Within DD-PBE0, a neutral Cs vacancy in Cs2KMoF6 [Fm-3m] (30-atom cell) is found to have a theoretical widest gap near the Fermi level of 3.907 eV, a theoretical gap between filled and empty levels of 0.000 eV, a net spin moment of the cell of 8 μB and a largest spin moment on one atom of 2.023 μB.
Na substituting for Sn (3-fold site) in Sn3O4 [P21/c] (1 in 12) was studied in HSE, where its theoretical widest gap near the Fermi level equals 1.976 eV and its theoretical gap between filled and empty levels equals 0.000 eV. Experiment gives Sn3O4 (P21/c) a band gap of 2.61 eV (nanostructure, diffuse reflectance).